Simulation summary

Crystal  Symmetry  Case  Theory  Volume [Å³ per atom]  measured
rhombohedral potassium metaniobate  No. 160  initial structure: R3m  SevenNet-0 (machine-learned potential)  13.7  KNbO3 (P4mm): volume = 12.98 Å³/atom (diffraction)
epsilon-GaTe  P-6m2  -  rev-vdW-DF2  30.7  GaTe (C2/m): volume = 29.94 Å³/atom (diffraction)